DFT results

Q: What does DFT-PBEsol give for InPb in Fddd?
A: The volume is 28 Å³ per atom.

Q: What does DFT (r2SCAN) give for MnIrCoGe in #216 (at 12 GPa) (remark: without LO-TO splitting)?
A: The highest zone-center phonon is 281 cm⁻¹.

Q: What does hybrid DFT (HSE06) give for InAl4P3As2 in R3m (at 1.5 GPa)?
A: The theoretical smallest direct gap is 2.653 eV.

Task: estimate the evGW@r2SCAN result for Cs₂SiAs₂ in #72.
Answer: theoretical band gap 2.4 eV

Task: estimate the DFT (r2SCAN) result for Al₃NP₂ in #115 (+1.5% strain applied along the [001] axis).
Answer: lowest optical phonon at the zone centre (negative if imaginary) 103.4 cm⁻¹, mean lattice thermal conductivity at 300 K 33.37 W/(m K), lattice thermal conductivity across the c axis at 300 K 38.22 W/(m K), lattice thermal conductivity along the c axis at 300 K 23.67 W/(m K) and mean lattice thermal conductivity at 300 K with a single isotope of each element 33.37 W/(m K)

Task: estimate the DFT (r2SCAN) result for N₂H₈AtCl in #216.
Answer: volume 12 Å³ per atom

Q: What does DFT (LDA) give for Al₇P₄As₃ in #160?
A: The formation energy is -0.6 eV per atom.

Task: estimate the evGW0@r2SCAN result for ordered W₀.₂₅Mo₀.₇₅S₀.₂₅Se₁.₇₅ in #156 (at 6 GPa).
Answer: theoretical band gap 0.8 eV

Task: estimate the DFT (r2SCAN) result for Hf₆PtAl₂ in #189 (biaxially strained by -3% in the (112̄0) plane).
Answer: lattice constant a 7.791 Å, lattice constant c 3.238 Å, density 12.54 g/cm³, mean distance to the nearest neighbour 2.793 Å, shortest distance from Hf to its first shell of neighbours 2.674 Å and longest distance from Hf to its first shell of neighbours 3.303 Å
Measurements on unstrained Hf6PtAl2 (P-62m) find a = 7.905, c = 3.344 Å (polycrystal, X-ray powder diffraction).

Task: estimate the hybrid DFT (HSE06) result for Ti3N2 in R-3m (on the lattice of Hf3N2).
Answer: lowest optical phonon at the zone centre (negative if imaginary) 115.7 cm⁻¹

Task: estimate the DFT-PBEsol result for magnesium orthogermanate (Mg₂GeO₄) in #74 (remark: without LO-TO splitting).
Answer: highest zone-center phonon 687 cm⁻¹
In experiments on Mg2GeO4 (Fd-3m), the highest zone-centre phonon is 777 cm⁻¹ (powder, Raman).

Q: What does rev-vdW-DF2 give for LiSi₂P₃ in #44 (+0.75% [001]/[100] shear strain)?
A: The theoretical band gap is 0.3 eV.

Task: estimate the HSE06+D3 result for AgHS in #39 (remark: without LO-TO splitting).
Answer: highest zone-center phonon 2565 cm⁻¹

Task: estimate the DFT (r2SCAN) result for Heusler NbCo2Al in Fm-3m (+4.5% shear strain between [001] and [110]).
Answer: lowest optical phonon at the zone centre (negative if imaginary) 209.3 cm⁻¹

Task: estimate the DFT-PBEsol result for ordered Na₁.₅Li₁.₅H₂At in #21.
Answer: formation energy -0.6 eV per atom

Q: What does DFT (r2SCAN) give for TaRhAuMn in #119?
A: The density of states within about 0.4 eV of the Fermi level is 0.498 states/eV per atom, the highest zone-centre vibration of the computed cell is 214.3 cm⁻¹ and the largest spin moment on one atom is 3.662 μB.

Task: estimate the PET-OMat-S+D3(BJ) (machine-learned potential) result for HfTiO4 in I41md (+1.2% uniaxial strain along [001]).
Answer: volume 12 Å³ per atom

Q: What does RPA@r2SCAN give for TiCu2 in P6/mmm?
A: The formation energy is -0.1 eV per atom.

Q: What does PET-OMAD-S (machine-learned potential) give for ZrTaAu₈ in #65?
A: The shear modulus (Hill average) is 29.02 GPa, the Young's modulus (Hill average) is 82.10 GPa, the Poisson's ratio (Hill average) is 0.415, the longitudinal speed of sound in a polycrystal is 3.358 km/s, the transverse speed of sound in a polycrystal is 1.281 km/s and the elastic Debye temperature is 167.1 K.

Q: What does optB86b-vdW give for NbSnSSe₃ in #156 (remark: doubtful: it includes the strain energy of another functional's geometry)?
A: The formation energy is -0.6 eV per atom.

Q: What does mBEEF give for Ti₆HfAl in #187 (biaxially strained by +0.5% in the (0001) plane)?
A: The volume is 17 Å³ per atom.

Q: What does SG4 give for Nb3MoW in Cmcm?
A: The density of states within about 0.4 eV of the Fermi level is 0.859 states/eV per atom and the energy of mixing from Nb3Mo2 and Nb3W2 in the I4/mmm structure is 1.277 meV/atom.

Q: What does r2SCAN+SOC give for Ga₂B₂As₂PSb in #3?
A: The volume is 19 Å³ per atom.

Q: What does PBEsol+D3(BJ) give for Cs₂SrF₄ in #139 (biaxially strained by +0.5% in the (001) plane) (remark: without LO-TO splitting)?
A: The highest zone-center phonon is 425 cm⁻¹.